Formula	Symmetry	Functional	Remark	Result	observed
tau-MnAl	P4/mmm	r2SCAN meta-GGA	-	largest atomic moment 3.16 μB; magnetisation 0.00 T; size of the spin polarisation at Fermi level 0.0 %; lead of parallel spins over the best other order -48 meV per magnetic atom	MnAl (L1_0, P4/mmm): saturation magnetisation 0.704 T; MnAl (τ, P4/mmm): ordered moment 1.94 μB (for Mn)
Ca$_{19}$CrS$_{20}$	P2$_{1}$, monoclinic	r2SCAN meta-GGA	the magnetic order is undecided	largest atomic moment 3.59 μB; magnetisation 0.05 T	-
Mn$_{3}$Ni$_{4}$Sb$_{3}$	P3m1, trigonal	r2SCAN meta-GGA	-	largest atomic moment 3.98 μB; magnetisation 0.93 T; size of the spin polarisation at Fermi level 21 %; lead of parallel spins over the best other order 69 meV per magnetic atom	-
MgCu4Sn-type LaMgNi$_{4}$	-	r2SCAN meta-GGA	the magnetic order is undecided	largest atomic moment 0.24 μB; magnetisation 0.09 T; size of the spin polarisation at Fermi level 59 %; lead of parallel spins over the best other order 4 meV per magnetic atom	-
Rh$_{2}$TiTe$_{4}$	C2/m, monoclinic	r²SCAN+rVV10	-	largest atomic moment 1.05 μB; magnetisation 0.00 T; size of the spin polarisation at Fermi level 0.0 %; lead of parallel spins over the best other order -13.2 meV per magnetic atom	-
FeNiP	P$\bar{6}$2m, hexagonal	r2SCAN meta-GGA	-	largest atomic moment 2.63 μB; magnetisation 0.00 T; size of the spin polarisation at Fermi level 0.0 %; lead of parallel spins over the best other order -65 meV per magnetic atom	-
6R-TaSe$_{2}$	R3m, rhombohedral	r²SCAN+rVV10	-	largest atomic moment 0.35 μB; magnetisation 0.06 T; size of the spin polarisation at Fermi level 26 %; lead of parallel spins over the best other order 5 meV per magnetic atom	-
BaScSi	P4/nmm, tetragonal	r²SCAN+rVV10	-	largest atomic moment 0.30 μB; magnetisation 0.10 T; size of the spin polarisation at Fermi level 14 %; lead of parallel spins over the best other order 15 meV per magnetic atom	-
NaCl-type GdP	-	r2SCAN meta-GGA	the magnetic order is undecided	largest atomic moment 7.02 μB; magnetisation 0.00 T; size of the spin polarisation at Fermi level 0.0 %; lead of parallel spins over the best other order -1 meV per magnetic atom	-
Zr$_{2}$Nb$_{3}$Si$_{3}$	P6$_{3}$/mcm, hexagonal	r2SCAN meta-GGA	-	largest atomic moment 0.22 μB; magnetisation 0.10 T; size of the spin polarisation at Fermi level 3 %; lead of parallel spins over the best other order 6 meV per magnetic atom	-
GdZnPO	R$\bar{3}$m, rhombohedral	r²SCAN+rVV10	-	largest atomic moment 6.85 μB; magnetisation 0.00 T; lead of parallel spins over the best other order -5 meV per magnetic atom	-
Sc$_{3}$PdO	Pm$\bar{3}$m, cubic	r2SCAN meta-GGA	the magnetic order is undecided	largest atomic moment 0.17 μB; magnetisation 0.19 T; size of the spin polarisation at Fermi level 44 %; lead of parallel spins over the best other order 8 meV per magnetic atom	-
PbFeO3	R3	r²SCAN+U	-	largest atomic moment 3.94 μB; magnetisation 0.00 T; lead of parallel spins over the best other order -191 meV per magnetic atom	PbFeO3 (charge-ordered orthorhombic perovskite superstructure, Cmcm): ordered moment 3.8 μB (for Fe, 2 K, neutron powder diffraction)
Fe$_{3}$GaAlB$_{3}$	Pmma, orthorhombic	r2SCAN meta-GGA	-	largest atomic moment 1.61 μB; magnetisation 0.00 T; size of the spin polarisation at Fermi level 0.0 %; lead of parallel spins over the best other order -8 meV per magnetic atom	-
YNbSi	I4/mmm	r2SCAN meta-GGA	-	largest atomic moment 0.18 μB; magnetisation 0.00 T; size of the spin polarisation at Fermi level 0.0 %; lead of parallel spins over the best other order -14 meV per magnetic atom	-
La$_{2}$CeNiO$_{6}$	P4/mmm, tetragonal	r²SCAN+U	-	largest atomic moment 1.59 μB; magnetisation 0.00 T; lead of parallel spins over the best other order -133 meV per magnetic atom	-
Gd$_{3}$CNBr	P3m1, trigonal	r2SCAN meta-GGA	the magnetic order is undecided	largest atomic moment 7.05 μB; magnetisation 2.16 T; size of the spin polarisation at Fermi level 26 %; lead of parallel spins over the best other order 1 meV per magnetic atom	-
Ca$_{2}$NiPd	Fm$\bar{3}$m, cubic	r²SCAN+rVV10	-	largest atomic moment 0.41 μB; magnetisation 0.00 T; size of the spin polarisation at Fermi level 0.0 %; lead of parallel spins over the best other order -6 meV per magnetic atom	-
BaRh2	Imma	r2SCAN meta-GGA	-	largest atomic moment 0.69 μB; magnetisation 0.23 T; size of the spin polarisation at Fermi level 2 %; lead of parallel spins over the best other order 11 meV per magnetic atom	-
Gd$_{2}$Sb	I4/mmm, tetragonal	r²SCAN+rVV10	-	largest atomic moment 7.62 μB; magnetisation 2.17 T; size of the spin polarisation at Fermi level 9 %; lead of parallel spins over the best other order 65 meV per magnetic atom	-
ZrTi$_{2}$Ga	Amm2, orthorhombic	r2SCAN meta-GGA	the magnetic order is undecided	largest atomic moment 0.99 μB; magnetisation 0.11 T; size of the spin polarisation at Fermi level 2 %	-
AcI$_{2}$	P$\bar{3}$m1, trigonal	r²SCAN+rVV10	the magnetic order is undecided	largest atomic moment 0.12 μB; magnetisation 0.04 T; size of the spin polarisation at Fermi level 17 %; lead of parallel spins over the best other order 2 meV per magnetic atom	-
Heusler Fe$_{2}$TiSb	-	r2SCAN meta-GGA	-	largest atomic moment 1.72 μB; magnetisation 0.00 T; size of the spin polarisation at Fermi level 0.0 %	-
TmMg2	P4/nmm	r2SCAN meta-GGA	4f moments left out; the magnetic order is undecided	largest atomic moment 0.20 μB; magnetisation 0.06 T; size of the spin polarisation at Fermi level 28 %; lead of parallel spins over the best other order 4 meV per magnetic atom	-
Cr$_{2}$BrCl$_{2}$F	Pm, monoclinic	r²SCAN+rVV10	-	largest atomic moment 3.40 μB; magnetisation 0.00 T; lead of parallel spins over the best other order -22 meV per magnetic atom	-
Ag$_{2}$NiO$_{2}$	C2/m, monoclinic	r2SCAN meta-GGA	the magnetic order is undecided	largest atomic moment 0.87 μB; magnetisation 0.18 T; size of the spin polarisation at Fermi level 75 %; lead of parallel spins over the best other order 1 meV per magnetic atom	-
BaAmO$_{2}$	R$\bar{3}$m, rhombohedral	r2SCAN meta-GGA	-	largest atomic moment 5.96 μB; magnetisation 0.00 T; size of the spin polarisation at Fermi level 0.0 %; lead of parallel spins over the best other order -27 meV per magnetic atom	-
EuO(OH)	P2$_{1}$/m, monoclinic	r2SCAN meta-GGA	the magnetic order is undecided	largest atomic moment 5.96 μB; magnetisation 1.48 T; lead of parallel spins over the best other order 0.0 meV per magnetic atom	-
Ti$_{2}$MoSb$_{2}$	I4/mmm, tetragonal	r2SCAN meta-GGA	the magnetic order is undecided	largest atomic moment 0.11 μB; magnetisation 0.02 T; size of the spin polarisation at Fermi level 1 %; lead of parallel spins over the best other order 0.0 meV per magnetic atom	-
Li$_{3}$Ba$_{3}$Cu$_{2}$P$_{2}$	R3m, rhombohedral	r2SCAN meta-GGA	-	largest atomic moment 0.08 μB; magnetisation 0.03 T; size of the spin polarisation at Fermi level 38 %	-
CaUSi	P4/nmm, tetragonal	r2SCAN meta-GGA	-	largest atomic moment 2.12 μB; magnetisation 0.00 T; size of the spin polarisation at Fermi level 0.0 %; lead of parallel spins over the best other order -46 meV per magnetic atom	-
GdOCl	R-3m	r²SCAN+rVV10	-	largest atomic moment 6.86 μB; magnetisation 0.00 T; lead of parallel spins over the best other order -4 meV per magnetic atom	-